Calculated properties

1. TiNbMnRu (space group No. 35): hybrid DFT (HSE06) volume per atom 14 Å³/atom
2. W (wolfram) (space group No. 229): r2SCAN+SOC volume per atom 16 Å³/atom [expt.: volume 15.85 Å³/atom (diffraction)]
3. RuPd5 (space group No. 189), +3% [11-20] uniaxial strain: SCAN+rVV10 volume per atom 15 Å³/atom
4. Al3P2N (space group No. 115): PET-MAD-S 1.6 (machine-learned potential) volume per atom 16 Å³/atom
5. Pt3IrSi2 (space group No. 8): PET-OMat-S (machine-learned potential) volume per atom 15 Å³/atom
6. Cd2Zn3S3Te2 (space group No. 160): PET-OMAD-S (machine-learned potential) volume per atom 25 Å³/atom
7. MgRhN (space group P42/mmc): MS-B86bl volume per atom 13 Å³/atom
8. InGaAlN3 (space group No. 36): PET-MAD-S 1.6 (machine-learned potential) volume per atom 12 Å³/atom
9. CdZnSSe (space group P-4m2): DFT (r2SCAN) volume per atom 24 Å³/atom
10. AgGa7 (space group Fm-3m): DFT (LDA) volume per atom 17 Å³/atom
11. PbHgZn2S4 (space group No. 160): PBEsol+U volume per atom 23 Å³/atom
12. AlB2-type TaB2 (space group P6/mmm): DFT (PBEsol) volume per atom 9 Å³/atom [expt.: volume 8.98 Å³/atom (diffraction)]